Computed values

When IrRhSn4 in P4/mmm, tetragonal is calculated with PET-OMat-S (machine-learned potential), the volume is 22 Å^3/atom.

When vacancy-ordered double perovskite Cs2TeBr6 in Fm-3m (+1.5% uniaxial strain along [001], other dimensions held) is calculated with HSE06, the mean nearest-neighbour distance is 2.986 Å, the shortest bond length from Br to its first coordination sphere is 2.704 Å and the maximum first-shell bond length around bromine is 2.708 Å.

We ran HSE06 on GaInPAs in Pmm2, orthorhombic and found that its mass density is 4.991 g/cc, its mean nearest-neighbour distance is 2.458 Å, its unit-cell parameter a is 4.063 Å, its b is 4.088 Å, its c-axis lattice parameter is 5.818 Å and its In-site bond length averaged over the 4 nearest neighbours is 2.572 Å.

We ran EAM (force field) on CoPt5 in C2/m, monoclinic and found that its volume is 14 Å^3/atom.

When Nb5Ru in P4/mmm, tetragonal (+2% (001) biaxial strain, out-of-plane dimension fixed) is calculated with r²SCAN, the mean nearest-neighbour distance is 2.841 Å, the shortest bond length from Ru to its first coordination sphere is 2.815 Å and the maximum first-shell bond length around ruthenium is 2.815 Å.

We ran r²SCAN on KAuCdS2 in P2/c, monoclinic and found that its hole conductivity effective mass (directional harmonic mean) is 0.948 m0.

We ran r²SCAN+D3(BJ) on BiSb3S2Se2Te2 in Cm, monoclinic and found that its unit-cell parameter a is 19.81 Å, its b is 4.094 Å, its c-axis lattice parameter is 7.089 Å, its mass density is 6.109 g/cc, its mean nearest-neighbour distance is 2.833 Å and its cell angle beta (conventional cell) is 96.11 degrees.

We ran MACE-MPA-0 (machine-learned potential) on perovskite magnesium metagermanate in Pnma, orthorhombic and found that its bulk modulus is 189 GPa. In the lab, it shows a bulk modulus of 229 GPa (perovskite).

We ran PET-OMat-S+D3(BJ) (machine-learned potential) on In4PbGe3Te4 in Pm (+1.5% biaxial strain in the (001) plane) and found that its volume is 33 Å^3/atom.

When Nb3VSe10 in Pm (+1% biaxial strain in the (001) plane) is calculated with HSE03, the theoretical band gap is 0.3 eV.

When Cr2PtB2 in Immm, orthorhombic is calculated with vdW-DF-cx (remark: not the ground state; doubtful: it includes the strain energy of another functional's geometry), the formation enthalpy is -0.2 eV/atom.

When SrTa2As2O11 in Cm, monoclinic is calculated with HSE06, the mass density is 5.429 g/cc, the mean nearest-neighbour distance is 1.793 Å, the unit-cell parameter a is 9.231 Å, the b is 5.445 Å, the c-axis lattice parameter is 9.891 Å and the cell angle beta (conventional cell) is 107.4 degrees.

We ran PET-OMat-S (machine-learned potential) on Pd4Co3Sn2 in C2/m, monoclinic and found that its Voigt–Reuss–Hill shear modulus is 41.43 GPa, its VRH Young's modulus is 113.3 GPa, its Poisson's ratio from the Hill-averaged bulk and shear moduli is 0.367, its polycrystalline longitudinal elastic wave velocity v_l is 4.375 km/s, its aggregate shear-wave velocity V_S is 2.004 km/s and its Debye temperature from elastic wave velocities is 272.5 K.

We ran r²SCAN on Ge9Sn in I-4, tetragonal ((001) biaxial strain, ε = -1.6%) and found that its volume is 23 Å^3/atom.

When Hg5Se4Te in Immm, orthorhombic (constrained to the Sn5Se4Te lattice) is calculated with vdW-DF2 (remark: doubtful), the mean density of states in a window of roughly ±0.2 eV centred on E_F is 0.737 states/eV per atom.

We ran MACE-MPA-0+D3(BJ) (machine-learned potential) on Ga7AlS8 in P3m1 (+2% biaxial strain in the (0001) plane) and found that its E(ε) − E(0) is 7.495 meV/atom and its mean in-plane stress (negative in compression) is 2.555 GPa.

We ran HSE06 on HgMnH6 in C2/m and found that its total magnetic moment per atom is 0.4 μB per atom.

When RaMoF6 in R-3m is calculated with PBEsol, the maximum local spin moment is 1.674 Bohr magnetons.

When Ba2Ca2Hg2AsPBi2 in Cm, monoclinic is calculated with r²SCAN (remark: doubtful: the gap is so narrow that the bands may be crossed or inverted), the theoretical smallest direct gap is 0.081 eV.

When LaYCN2O2 in P3m1, trigonal is calculated with SevenNet-0 (machine-learned potential), the lowest zone-centre optic mode frequency (negative when imaginary) is 97.75 cm⁻¹.

We ran r²SCAN on TaNb3AsP3 in Cm, monoclinic ((001) biaxial strain, ε = -1.5%) and found that its mean density of states in a window of roughly ±0.2 eV centred on E_F is 0.122 states/eV per atom, its E(ε) − E(0) is 7.682 meV/atom and its mean in-plane stress (negative in compression) is -4.950 GPa.

When Cu7In in Fm-3m, cubic is calculated with PET-OMat-S (machine-learned potential), the bulk modulus is 122 GPa.

We ran r²SCAN on Pt9AuSn2 in P4/mmm (+2% biaxial strain in the (001) plane) and found that its unit-cell parameter a is 4.082 Å, its c-axis lattice parameter is 11.73 Å, its mass density is 18.60 g/cc, its mean nearest-neighbour distance is 2.796 Å, its shortest bond length from Sn to its first coordination sphere is 2.772 Å and its maximum first-shell bond length around tin is 2.888 Å.

We ran WC on ScMn6Al2Ge4 in P-6m2 (spins ferromagnetic) and found that its mean density of states in a window of roughly ±0.4 eV centred on E_F is 0.763 states/eV per atom, its spin polarisation near the Fermi level is 35.42 % and its maximum local spin moment is 1.680 Bohr magnetons.

We ran PBEsol on Zr4Ta4SiGe3 in Pm, monoclinic (constrained to the Zr4Mo4SiGe3 lattice) and found that its mean density of states in a window of roughly ±0.4 eV centred on E_F is 0.538 states/eV per atom, its Voigt–Reuss–Hill shear modulus is 105.8 GPa, its VRH Young's modulus is 272.3 GPa, its Poisson's ratio from the Hill-averaged bulk and shear moduli is 0.286, its polycrystalline longitudinal elastic wave velocity v_l is 5.690 km/s and its aggregate shear-wave velocity V_S is 3.114 km/s.

When NbS2 in R-3m (+1.2% biaxial strain in the (0001) plane) is calculated with HSE06+D3(BJ), the theoretical band gap is 0.0 eV. As measured, unstrained NbS2 (P63/mmc) has a band gap of 0 eV (a metal, no gap).

We ran PBEsol on Fe7Re6 in R-3m and found that its formation enthalpy is -0.1 eV/atom.

When HfPd2In in P4/mmm, tetragonal is calculated with r²SCAN+SOC, the mean density of states in a window of roughly ±0.2 eV centred on E_F is 0.462 states/eV per atom and the mean Fermi velocity ⟨v_F⟩ is 4.359 10⁵ m/s.

We ran PBEsol on Lu3PdNi2 in P4/mmm (on the lattice of Sc3PdNi2) and found that its mean density of states in a window of roughly ±0.2 eV centred on E_F is 0.527 states/eV per atom.

When ReIr3 in P6_3/mmc, hexagonal is calculated with r²SCAN (remark: doubtful), the mean density of states in a window of roughly ±0.2 eV centred on E_F is 0.773 states/eV per atom.

When Pb4Zn2S3Te3 in P3m1, trigonal (P = 3 GPa) is calculated with PBEsol (remark: doubtful), the hole conductivity effective mass (directional harmonic mean) is 0.328 m0.

We ran r²SCAN+SOC on Hf6CN2 in P-31m, trigonal ((10-10) biaxial strain, ε = -0.5%) and found that its volume is 16 Å^3/atom.